| crystal | symmetry | method | Eg (r2SCAN+SOC) [eV] | experiment |
|---|---|---|---|---|
| sodium actinium indium telluride (NaAc2InTe4) | P2/m, #10 | r2SCAN with spin–orbit coupling | 0.85 | - |
| Al2Li2SeS3 | C2, #5 | r2SCAN with spin–orbit coupling | 3.81 | - |
| CaFr2At4 | I4/mmm, #139 | r2SCAN with spin–orbit coupling | 2.67 | - |
| MgGaAlF6 | P312 | r2SCAN with spin–orbit coupling | 5.06 | - |
| Sn6SiO8 | P63mc, #186 | r2SCAN with spin–orbit coupling | 2.07 | - |
| barium bismuth oxide (BaBi2O6) | P-31m, #162 | r2SCAN with spin–orbit coupling | 1.95 | band gap = 2.6 eV (powder, 295 K, diffuse reflectance) |
| potassium magnesium chloride (K4MgCl6) | R-3c, #167 | r2SCAN with spin–orbit coupling | 5.84 | - |
| sodium strontium aluminum fluoride (NaSrAlF6) | Pna21, #33 | r2SCAN with spin–orbit coupling | 8.19 | - |
| rubidium lanthanum zinc selenide (RbLaZnSe3) | Cmcm, #63 | r2SCAN with spin–orbit coupling | 2.47 | - |
| MgSe2O6F2 | P-3, #147 | r2SCAN with spin–orbit coupling | 4.55 | - |
| quartz-type BPO4 | - | r2SCAN with spin–orbit coupling | 8.07 | - |
| AcOHS | P3m1, #156 | r2SCAN with spin–orbit coupling | 2.40 | - |